Computed values

According to DFT-PBEsol, hexagonal ordered Hf₀.₅Zr₀.₅N in #187 has a second-order elastic constant C33 of 562.6 GPa, a second-order elastic constant C44 of 128.4 GPa, a ν (Hill average) of 0.250, a vL (polycrystal) of 6.806 km/s, a polycrystalline shear wave velocity of 3.930 km/s and a Debye temperature from elastic constants of 574.4 K. According to DFT-PBEsol, neutral V_{Si} in δ-Ni₂Si (periodic cell with 24 atoms) has an average outward displacement of the defect's nearest neighbors of -0.019 Å and a greatest distance moved by any host atom of 0.185 Å. According to DFT-r2SCAN, Sb substituting for Si in LiRh2Si2 in P4/mbm (1 in 12) has a DOS within ~0.4 eV of EF of 0.263 states/eV per atom. According to DFT-PBEsol, tetragonal CuZrSiP in #129 has a lattice constant a of 3.562 Å, a lattice constant c of 9.354 Å, a density of 5.984 g/cm3, an average nearest-neighbour interatomic distance of 2.498 Å and a shortest nearest-neighbor distance of 2.396 Å. When it is measured, a = 3.567, c = 9.446 Å. At the DFT-PBE level, the (11-20) surface of Nb2CN in P3m1 (8.1 Å film) shows a work function φ of 3.9 eV. At the PET-OMAD-S (machine-learned potential) level, TiMoGe2Si2 in C2 shows a formation energy of -0.5 eV atom⁻¹. At the DFT-PBEsol level, Sb substituting for Se (site 1 of 3) in MgCdSSe in Pmm2 (1 in 6) shows a lattice constant a of 4.138 Å, a unit cell dimension b of 4.139 Å, a lattice constant c of 18.22 Å, a mean dopant-site bond length (CN = 4) of 2.762 Å and a change in cell volume per atom of 2.368 %. According to DFT-PBEsol, a neutral Cd vacancy in wurtzite CdS in P63mc (36-atom cell) has an average outward displacement of the defect's nearest neighbors of -0.121 Å and a greatest distance moved by any host atom of 0.134 Å. According to PET-OMAD-S (machine-learned potential), orthorhombic Ru₆NbTaTi₄ in #38 has a bulk elastic modulus of 221 GPa. According to DFT-PBE, a rhombohedral Si₂CGe(112̄0) slab in #160 (thickness t = 10.0 Å) (remark: doubtful: it includes the strain energy of another functional's geometry) has a specific surface energy of 0.3 J m⁻². At the DFT-PBEsol level, the (100) surface of Zr2N in P42/mnm (5.4 Å film) shows an average nearest-neighbour interatomic distance of 2.185 Å, a distance between the top and bottom atomic planes of the slab of 4.108 Å and a shortest nearest-neighbor distance of 2.124 Å. At the r2SCAN+rVV10 level, rhombohedral Fe₃GaO₆ in #146 shows a DOS within ~0.4 eV of EF of 0.526 states/eV per atom, a DOS spin polarization near EF of -36.05 % and a max. atomic spin moment ms of 3.975 Bohr magnetons. At the PET-MAD-S 1.6 (machine-learned potential) level, triclinic Zn₂Hg₃CdTe₆ in #1 shows a mean atomic volume of 33 A^3/atom. At the DFT-PBEsol level, rhombohedral Sn₂CuAuNi₄ in #166 shows a lattice constant a of 4.234 Å and a lattice constant c of 20.94 Å. According to PET-MAD-S 1.6+D3(BJ) (machine-learned potential), monoclinic W₃S₄Se₂ in #8 has an isotropic shear modulus μ (Hill approximation) of 36.92 GPa, a Young's modulus (Voigt–Reuss–Hill average) of 91.61 GPa and a ν (Hill average) of 0.241. At the DFT-PBE level, a rhombohedral Al₃In₂P₂As₃(112̄0) slab in #160 (thickness t = 4.1 Å) shows a CBM depth below vacuum of 3.6 eV.